DFT results

Compound, Symmetry, System, Functional, Remark, Result, expt.
B₂NP, P6̄m2, -, MACE-MPA-0+D3(BJ) (machine-learned potential), without LO-TO splitting, highest-frequency Γ mode without LO–TO splitting 1307 cm^-1, -
PdPtNi2, P2/m, -, LDA (VWN), -, calculated bandgap energy 0.00 eV, -
CuFeSeTe, Pmm2, -, LDA, -, net magnetization 0.00 μB per atom, -
VHfCN, R3m, -, MACE-MPA-0 (machine-learned potential), without LO-TO splitting, highest-frequency Γ mode without LO–TO splitting 559 cm^-1, -
TiCoNiAl, P4mm, -, PBEsol, -, heat of formation -0.51 eV atom⁻¹, -
Sr₂BN₂Br, R3̄m, "biaxial ε∥ = -3%, (0001) plane", PBE, doubtful, directionally averaged hole effective mass (harmonic mean) 3.182 m0, -
SnWS₄, P2/m, under an applied pressure of 3 GPa, rev-vdW-DF2, -, density of states within about 0.2 eV of the Fermi energy 0.290 states/eV per atom, -
LuYAl₂O₆, P4/mmm, -, PBEsol, -, directionally averaged hole effective mass (harmonic mean) 0.730 m0, -
InBr, Cmcm, -, r²SCAN, -, maximum distance from Br to its first-shell neighbors 3.285 Å, -
diamond-cubic Ge, Fd-3m, at 3 GPa, HSE06, "doubtful: the step to a band edge, which was taken from another method's bands, may not hold here", calculated bandgap energy 0.83 eV, -
Fe12Pt3Pd, I4/mmm, +1% uniaxial strain along [001], PBEsol, -, cell volume per atom 12.4 Å3/atom, -
alpha-cristobalite GeO2, P41212, +1.2% biaxial strain in the (001) plane, LDA, without LO-TO splitting, highest-frequency Γ mode without LO–TO splitting 921 cm^-1, "unstrained GeO2 (rutile, P42/mnm): highest zone-centre phonon = 870 cm⁻¹ (B2g Raman)"
Zr2GeSiO8, I-4m2, -, PBE, doubtful, electron band mass 1.71 m0, -
FeSi, P6/mmm, -, PBEsol, -, density of states within about 0.2 eV of the Fermi energy 0.719 states/eV per atom; DOS spin polarization near EF -61.42 %; largest atomic spin magnetic moment 1.160 Bohr magnetons, -
SrBiNO₂, I4/mcm, -, PBEsol, -, mass density 7.653 g/cm^3; avg. NN distance rNN 2.238 Å; unit-cell edge length a 5.923 Å; c-axis lattice parameter 8.476 Å; average of the 6 shortest interatomic distances from the Bi site 2.156 Å, -
SnGeSi14, P-42m, -, HSE06@PBE, -, calculated bandgap energy 0.87 eV, -
YSc₂N₃, C2/m, "biaxial ε∥ = +0.5%, (001) plane", r²SCAN, -, lowest zone-center optical phonon frequency (negative if imaginary) 158.9 cm^-1, -
Sc₂In₂As₃N, I4/mmm, -, PBEsol, -, heat of formation -0.55 eV atom⁻¹, -
Ni7AuIn4, P2/m, +3% shear strain between [100] and [010], r²SCAN, -, avg. NN distance rNN 2.565 Å; minimum first-shell coordination distance d_min of In 2.514 Å; maximum distance from In to its first-shell neighbors 3.340 Å, -
Al₄Se₃Te₃, P2/m, "(001)-plane biaxial strain: +1.5%, cell clamped out of plane", PBE+D3(BJ), -, density of states within about 0.2 eV of the Fermi energy 0.163 states/eV per atom; elastic strain energy 4.305 meV atom⁻¹; mean in-plane stress σ∥ (positive = tensile) 1.993 GPa, -
HAlO₂, Pmn2₁, under an applied pressure of 10 GPa, PBE, -, unit-cell edge length a 2.820 Å; lattice parameter b 4.165 Å; c-axis lattice parameter 4.672 Å; mass density 3.631 g/cm^3; avg. NN distance rNN 1.352 Å; volumetric change -5.461 %, "HAlO2 (Pmn21): a = 2.832, b = 4.224, c = 4.713 Å (diffraction, on the paper's own axes); HAlO2 (δ, Pmn21) at ambient pressure: density = 3.533 g/cm³"
K₂GeAs₂, Ibam, "biaxial ε∥ = +1%, (001) plane", PBEsol, -, electron band mass 1.07 m0, -
ZrNb₃Al₂C₂, P3m1, -, SCAN, -, density of states within about 0.2 eV of the Fermi energy 0.371 states/eV per atom, -
Cs2MoCdF6, Fm-3m, -, r²SCAN, -, largest atomic spin magnetic moment 1.766 Bohr magnetons, -
V3MoO6, R3, on the lattice of Nb3MoO6, LDA, doubtful, density of states within about 0.2 eV of the Fermi energy 0.386 states/eV per atom; DOS spin polarization near EF 23.21 %; largest atomic spin magnetic moment 1.295 Bohr magnetons, -
ZrCl₃, P6₃/mcm, "biaxial ε∥ = +1%, (112̄0) plane", PBE+D3(BJ), -, elastic strain energy 0.833 meV atom⁻¹; mean in-plane stress σ∥ (positive = tensile) 0.593 GPa, -
H12CuSnN2O6, P-1, +1.5% biaxial strain in the (100) plane, HSE06, -, largest atomic spin magnetic moment 0.706 Bohr magnetons, -
GeBrI, -, two-dimensional (2D) nanosheet, PBE, doubtful, E_vac − E_VBM 6.48 eV, -
YScO3, Pnma, -, PBE, -, calculated bandgap energy 4.45 eV, "YScO3 (phase not stated): band gap = 5.8 eV (film, co-sputtered on Ge)"
ReSnS₂Te₂, Imm2, -, PBE, -, density of states within about 0.4 eV of the Fermi energy 0.398 states/eV per atom, -
Sc₂Ru₃Cu₃C₂, P4̄m2, -, PET-OMat-S (machine-learned potential), -, c11 318.2 GPa; c12 121.7 GPa; c13 114.7 GPa; c33 325.8 GPa; c44 -19.39 GPa, -
InGa₂Al₃P₆, P31m, -, PET-MAD-S 1.6 (machine-learned potential), -, lowest zone-center optical phonon frequency (negative if imaginary) 88.22 cm^-1, -